Calculated properties

| crystal | space group | method | volume [Å³/atom] | expt. |
|---|---|---|---|---|
| Cd$_{2}$HgI$_{6}$ | No. 9 | PBE | 67.5 | - |
| NiLiCl$_{3}$ | No. 70 | r²SCAN+U | 19.1 | - |
| Co5Ni | P4/mmm | r2SCAN | 10.9 | - |
| rock-salt rubidium chloride | No. 225 | PBE | 37.6 | volume = 35.60 Å³/atom (diffraction) |
| GeF$_{2}$ (germanium difluoride) | No. 92 | PBE | 18.9 | GeF2 (P212121): volume = 16.73 Å³/atom (diffraction) |
| MnLiTe$_{2}$ | No. 122 | r2SCAN | 30.5 | - |
| Hf(SeO$_{3}$)$_{2}$ (hafnium selenite) | No. 58 | r2SCAN | 17.5 | - |
| ramsdellite MnO2 | Pnma | r²SCAN+U | 10.0 | volume = 9.96 Å³/atom (diffraction) |
| OsSe2 | Pa-3 | r2SCAN | 17.8 | volume = 17.52 Å³/atom (diffraction) |
| TiCo$_{2}$Si | No. 225 | r2SCAN | 11.7 | - |
| Sc3Pt4Si4 | Immm | r2SCAN | 16.9 | - |
| CaK$_{2}$Se$_{2}$ | No. 164 | r²SCAN+rVV10 | 30.8 | - |
| SnRbClF$_{2}$ | No. 8 | rev-vdW-DF2 | 25.1 | - |
| MnSr$_{4}$O$_{5}$ | No. 166 | r2SCAN | 15.7 | - |
| IrRhMn | No. 123 | r2SCAN | 13.6 | - |
| Pt$_{3}$V$_{2}$ | No. 63 | r²SCAN+D4 | 14.3 | - |